Simulation summary

MnOs (space group Pm-3m) | r2SCAN meta-GGA | magnetic moment per atom 1.5 μB/atom
HfTiO₄ (hafnium titanate) (space group #18) | r2SCAN meta-GGA | compression modulus 219 GPa; vs observed: HfTiO4 (columbite-type (alpha-PbO2), disordered cations, Pbcn): bulk modulus = 147 GPa (ceramic, 300 K, high-pressure x-ray diffraction)
BaRuO4 (space group P21/c) | PBEsol+DMFT at 600 K, paramagnetic | highest DMFT-calculated instantaneous local moment along the quantization axis 1.97 Bohr magnetons | DMFT long-time local moment along one axis in the paramagnetic state, maximum over sites 1.30 Bohr magnetons | calculated energy gap of the paramagnetic state from dynamical mean-field theory 0.5 eV
AgF₅Mg₂ (space group #63) | HSE06 hybrid DFT | ΔHf -3.0 eV/atom